Simulation summary

With PBE, we obtain for HfN6Ti2W3 [No. 156] (+2% biaxial strain in the (0001) plane) a density of states within about 0.4 eV of the Fermi level of 0.406 states/eV per atom.
Calculations on HgS5Zn4 [No. 160] (-0.5% uniaxial strain along [1-100]) with MACE-MPA-0 (machine-learned potential) yield a volume of 21.4 Å³ per atom.
Calculations on AuCuSn2 [No. 164] (+1.5% biaxial strain in the (0001) plane) with PBEsol yield a theoretical band gap of 0.00 eV.
With PBEsol, we obtain for a 2D form of Br2Fe (+4% biaxial strain in its plane) a mean distance to the nearest neighbour of 2.605 Å, a height between the outermost atoms of 2.868 Å, a shortest distance from Fe to its first shell of neighbours of 2.605 Å and a longest distance from Fe to its first shell of neighbours of 2.605 Å.
With PBE+D3(BJ), we obtain for BrCsI5PbRb [No. 44] (remark: doubtful: it includes the strain energy of another functional's geometry) a formation energy of -1.16 eV per atom.
Calculations on CdMnNd4 [No. 216] with PBE yield a lattice constant a of 14.07 Å.
Calculations on AlCoIrNi [No. 216] with PET-OMat-S (machine-learned potential) yield a lowest optical phonon at the zone centre (negative if imaginary) of 159.6 cm⁻¹.
Calculations on O4WZn [No. 13] (+1.5% uniaxial strain along [100]) with LDA yield an energy relative to the unstrained cell of 1.185 meV/atom and a uniaxial stress, positive in tension of 2.382 GPa.
With r2SCAN, we obtain for AgBiI4 [Imma] (+1.5% shear strain between [100] and [001]) a theoretical smallest direct gap of 1.534 eV. Measurements on AgBiI4 (alloy, Fd-3m) find a smallest direct gap of 1.8 eV (film, UV-vis absorption).
With rVV10, we obtain for Ge2HfMgO5 [No. 156] a volume of 15.3 Å³ per atom.
With PBE+D3(BJ), we obtain for Ga2SSe [No. 156] a density of 4.486 g/cm³, a mean distance to the nearest neighbour of 2.417 Å, a lattice constant a of 3.692 Å and a lattice constant c of 31.41 Å.
With HSE06@PBE, we obtain for alpha-NaS (-1% biaxial strain in the (0001) plane) a theoretical band gap of 1.86 eV.